With OFR2, we obtain for Sr2NiAl2Ga [P-6m2] a calculated E_gap of 0.00 eV. With TASK, we obtain for KMgN3O6 [R3] a calculated E_gap of 3.40 eV. In experiments on Si0.5Ge0.5 (alloy, amorphous), the optical gap is 1.43 eV (film, hydrogenated a-Si,Ge:H, about 50 at.% Ge, magnetron sputtered, Tauc plot). With AM05, we obtain for zinc-blende SiGe [F-43m] (under +3.6% shear between [001] and [110]) a calculated E_gap of 0.31 eV. Calculations on Hf2TiS2Se4 [C2] with HSE06 yield a calculated E_gap of 0.89 eV. With PBEsol, we obtain for PbB2Se4 [I422] a calculated E_gap of 1.74 eV. Calculations on SnHg4Se2Te3 [R3m] (on the lattice of SnPb4Se2Te3) with PBEsol yield a calculated E_gap of 0.00 eV. With HSE06+D3, we obtain for H2HgNCl [Pmma] (under uniaxial strain of +1% in the [010] direction, other dimensions fixed) a calculated E_gap of 3.85 eV. With LDA, we obtain for Zn3SSe2 [I-4m2] a calculated E_gap of 1.25 eV. With HSE06, we obtain for SnV3C2 [P6_3/mmc] (lattice parameters set to V3AlC2 values) a calculated E_gap of 0.00 eV. Calculations on Sn2Co2LaB [P4/mmm] with AM05 yield a calculated E_gap of 0.00 eV. Calculations on ScInN2 [P3m1] (at 8 GPa) with HSE06 yield a calculated E_gap of 2.61 eV. Calculations on RuAsTe [P2_1/c] with RS-DDH yield a calculated E_gap of 1.34 eV. With PBEsol+D3(BJ), we obtain for C6N4 [P21/c] (at 2 GPa) a calculated E_gap of 1.90 eV. With OFR2, we obtain for Ga3RuMg2 [R-3m] a calculated E_gap of 0.00 eV. With HSE06, we obtain for PdKCsGe2 [P-6m2] (under biaxial strain of +1% in the (10-10) plane) a calculated E_gap of 0.87 eV. Experiment gives CdCl2 (phase not stated) a band gap of 6.7 eV (35 K, approximate, onset of interband transition above exciton peak, reflectance). With HSE06, we obtain for CdCl2 [I-42d] a calculated E_gap of 4.34 eV. With HSE06, we obtain for Zn2BaGeSi [I4mm] a calculated E_gap of 0.00 eV. With PBE0-1/3, we obtain for MgGa2O4 [Cmcm] a calculated E_gap of 6.42 eV. Experiment gives In2CuAgSe4 (alloy, I-42d) a band gap of 1.14 eV (film, optical absorption). Calculations on In2CuAgSe4 [I-4] (under an applied pressure of 4 GPa) with PBEsol0 yield a calculated E_gap of 1.48 eV. In experiments on ZnCN2 (I-42d), the band gap is 4.32 eV (indirect gap). With HSE06, we obtain for zinc cyanamide [I-4m2] a calculated E_gap of 4.22 eV. Calculations on NbTiHfN3 [I4mm] with HSE06 yield a calculated E_gap of 0.00 eV. Calculations on RuW4NbC6 [P-6m2] with HSE06 yield a calculated E_gap of 0.00 eV. With DD-RSH-CAM, we obtain for OsAsSe [P21/c] a calculated E_gap of 1.51 eV. With HSE06, we obtain for Ga2InAlSb3As [Cm] a calculated E_gap of 0.78 eV.